{"compound": "MnCo", "space_group": "Pmma", "system": "-0.5% biaxial strain in the (001) plane", "method": "HSEsol", "calculated electronic band gap [eV]": 0.00}
{"compound": "In4AlGaP2As4", "space_group": "Cm", "system": "under biaxial strain of -1.5% in the (001) plane", "method": "PBE0", "remark": "doubtful: the k-mesh, or the interpolation on it, may be too coarse", "calculated electronic band gap [eV]": 1.70}
{"compound": "KNaO", "space_group": "Cmce", "method": "MS2", "remark": "doubtful: it includes the strain energy of another functional's geometry", "formation enthalpy [eV/atom]": -1.09}
{"compound": "TlGa3Al2N6", "space_group": "P3m1", "method": "HSE06", "effective mass of electrons [m0]": 0.25}
{"compound": "WAg2Cu", "space_group": "I4/mmm", "method": "LDA", "N(E) within ~0.2 eV of EF [states/eV per atom]": 0.785, "Fermi-surface average of vF [10⁵ m/s]": 2.856}
{"compound": "KLi2Sb", "space_group": "R-3m", "method": "PBEsol", "remark": "doubtful", "static εr": 12.9}
{"compound": "sphalerite zinc monoselenide", "system": "under biaxial strain of -2% in the (110) plane", "method": "r2SCAN", "mean phonon thermal conductivity κph at a temperature of 300 K [W/(m K)]": 21.38, "average κL at 300 K (isotopically pure) [W/(m K)]": 22.65, "measured": "unstrained ZnSe (F-43m): thermal conductivity = 0.19 W/(cm K) (298 K)"}
{"compound": "GaAlB2N4", "space_group": "R3m", "system": "under 3 GPa", "method": "r2SCAN", "remark": "without LO-TO splitting", "highest Γ-point phonon frequency [cm^-1]": 1173}
{"compound": "Ga4Te3Se", "space_group": "P3m1", "system": "+1.5% shear deformation between [0001] and [11-20]", "method": "LDA", "strain energy [meV atom⁻¹]": 0.197, "shear component of the stress tensor [GPa]": 0.149}
{"compound": "wurtzite gallium(III) antimonide", "space_group": "P63mc", "method": "PBEsol", "remark": "without LO-TO splitting", "highest Γ-point phonon frequency [cm^-1]": 220, "measured": "GaSb (zinc blende, F-43m): highest zone-centre phonon = 225.6 cm⁻¹ (Raman scattering)"}
{"compound": "BaSiN2", "space_group": "I-42d", "system": "under biaxial strain of +0.8% in the (110) plane", "method": "HSE06", "calculated electronic band gap [eV]": 3.28, "measured": "unstrained BaSiN2 (Cmce): optical gap = 4.1 eV (roughly, at an unstated temperature)"}
{"compound": "CaSn2As", "space_group": "P4/mmm", "method": "PBEsol", "V/N [Å3/atom]": 24.0}
{"compound": "Pd2AuAgSn", "space_group": "P3m1", "method": "r2SCAN", "crystallographic density Dx [g/cm^3]": 11.18, "mean distance to the closest neighbouring atom [angstrom]": 2.694, "length of lattice vector a [angstrom]": 4.433, "unit-cell edge length c [angstrom]": 5.552, "average of the 8 shortest interatomic distances from the Ag site [angstrom]": 2.869}
{"compound": "Rb2RuO2Cl4", "space_group": "I4/mmm", "method": "MACE-MPA-0 (machine-learned potential)", "V/N [Å3/atom]": 30.4}
{"compound": "La2Ni2GeP", "space_group": "P-6m2", "method": "LDA", "N(E) within ~0.2 eV of EF [states/eV per atom]": 0.625}
{"compound": "B3 magnesium monoxide", "method": "DD-r²SCANH", "calculated electronic band gap [eV]": 7.28, "measured": "MgO (Fm-3m): band gap = 7.8 eV (direct)"}
{"compound": "SrMgZrPt2", "space_group": "I-4m2", "method": "r2SCAN", "formation enthalpy [eV/atom]": -0.88}
{"compound": "ScZrRu2", "space_group": "P4/mmm", "method": "r2SCAN", "V/N [Å3/atom]": 16.8}
{"compound": "GdSnAl3", "space_group": "I4mm", "system": "lattice parameters set to GdGaAl3 values", "method": "PBEsol", "magnetic moment [μB per atom]": 1.38}
{"compound": "RhNiCuAl3", "space_group": "P4mm", "method": "HSE06", "V/N [Å3/atom]": 12.7}
{"compound": "Sn5S4Se", "space_group": "I4/mmm", "method": "PET-OMAD-S (machine-learned potential)", "V/N [Å3/atom]": 24.2}
{"compound": "Cs3KAu4", "space_group": "Pm-3m", "method": "PBEsol", "formation enthalpy [eV/atom]": -0.08}
{"compound": "MgCdSe2", "space_group": "P1", "method": "SCAN+rVV10", "V/N [Å3/atom]": 26.3}
{"compound": "LaAg5", "space_group": "P6/mmm", "method": "r2SCAN", "V/N [Å3/atom]": 21.2}
{"compound": "Sr4Po3S", "space_group": "Pm-3m", "method": "PBEsol+SOC", "V/N [Å3/atom]": 36.1}
{"compound": "Sn2Si3", "space_group": "Cm", "system": "lattice parameters set to Ge2Si3 values", "method": "HSE12s", "N(E) within ~0.2 eV of EF [states/eV per atom]": 0.051}
{"compound": "CoSi", "space_group": "Pnma", "system": "+2.4% biaxial strain in the (001) plane, other dimensions held", "method": "GFN1-xTB (tight binding)", "remark": "doubtful: it relaxed to a cell whose proportions differ from the given one's by over 8%", "strain energy [meV atom⁻¹]": 16.13, "mean in-plane stress (negative in compression) [GPa]": 7.638}
{"compound": "AlB3N4", "space_group": "P-43m", "method": "PBEsol", "remark": "without LO-TO splitting", "highest Γ-point phonon frequency [cm^-1]": 1019}
{"compound": "In2Al3N5", "space_group": "R3m", "system": "under 5 GPa", "method": "r2SCAN", "calculated minimum direct energy gap [eV]": 1.439}
{"compound": "Sc2PSe", "space_group": "P4/mmm", "system": "lattice parameters set to Sc2AsSe values", "method": "HSEsol", "N(E) within ~0.2 eV of EF [states/eV per atom]": 0.311, "Fermi-surface average of vF [10⁵ m/s]": 7.631}
{"compound": "Ca4BiSeSI", "space_group": "I-4m2", "method": "r2SCAN", "static εr": 23.8}
{"compound": "BeZnSe2", "space_group": "Pmc21", "method": "PET-OMAD-S+D3(BJ) (machine-learned potential)", "mean phonon thermal conductivity κph at a temperature of 300 K [W/(m K)]": 19.14, "average κL at 300 K (isotopically pure) [W/(m K)]": 20.92}